DFT results

With LAK, we obtain for SnSi5C6 (space group P3m1) a CBM effective mass of 0.44 m_0.
Calculations on BiInSe2Te (space group R3m) with r2SCAN+D3(BJ) yield a theoretical smallest direct gap of 0.665 eV.
Calculations on Ni2SeO (space group P4/mmm) (at 2.5 GPa) with PBEsol yield a cell volume per atom of 11.9 A^3/atom.
In the lab, MnO2 (P42/mnm) shows an ordered moment of 2.34 μB (for Mn). Calculations on MnO2 (space group No. 102) with PBE+U yield a directional harmonic mean hole mass ⟨1/mh*⟩⁻¹ of 1.652 m_0 and a maximum local spin moment of 2.807 μB.
Calculations on Zr8FeCo3 (space group No. 21) with PBE yield a formation enthalpy of -0.24 eV atom⁻¹.
Measurements on MnSe (F-43m) find a band gap of 3.4 eV (film). Calculations on MnSe (space group No. 194) (+1.5% equibiaxial strain in (10-10), other strain components zero) with rSCAN yield a theoretical smallest direct gap of 1.204 eV.
Calculations on HgZn7S6Te2 (space group No. 156) with PBE (remark: doubtful: the gap is so narrow that the bands may be crossed or inverted) yield a theoretical smallest direct gap of 0.075 eV.
Calculations on PbSi7 (space group Pm) with PET-OMAD-S (machine-learned potential) yield a compression modulus of 74 GPa.
With PBEsol, we obtain for HgZn4S5 (space group No. 160) a cell length a of 3.848 Å, a c-axis length of 47.66 Å, a crystal density of 5.073 g/cm³, a nearest-neighbor distance averaged over all atoms of 2.336 Å, a distance from sulfur to the closest atom in its first coordination shell of 2.304 Å and a longest S bond length in the first coordination shell of 2.502 Å.
As measured, unstrained MnF2 (P42/mnm) has a volume of 13.10 Å³/atom (diffraction). Calculations on rutile MnF2 (space group P42/mnm) (+3.6% biaxial strain in the (001) plane) with MACE-MPA-0 (machine-learned potential) (remark: not the ground state) yield a cell volume per atom of 14.6 A^3/atom.
Calculations on Ag2SeBr6 (space group Fm-3m) with PBEsol (remark: without LO-TO splitting) yield a highest optical phonon frequency at Γ of 235 1/cm.
With PBE, we obtain for a two-dimensional crystal of ZrTe2 a density of states within about 0.2 eV of the Fermi energy of 0.302 states/eV per atom.
Calculations on Ti3Co3Ge2Si (space group No. 189) with PET-OMat-S (machine-learned potential) yield a compression modulus of 168 GPa.
Calculations on Sr2HfSnO6 (space group I4/m) with HSE06@PBE yield a theoretical Eg of 6.32 eV.
With BLYP, we obtain for IrCu3 (space group Pmm2) a density of states within about 0.2 eV of the Fermi energy of 0.757 states/eV per atom and a Fermi velocity averaged over the Fermi surface of 3.715 10⁵ m/s.
With PET-OMat-S+D3(BJ) (machine-learned potential), we obtain for YSc2N3 (space group No. 12) (+1% (100) biaxial strain) a cell volume per atom of 12.5 A^3/atom.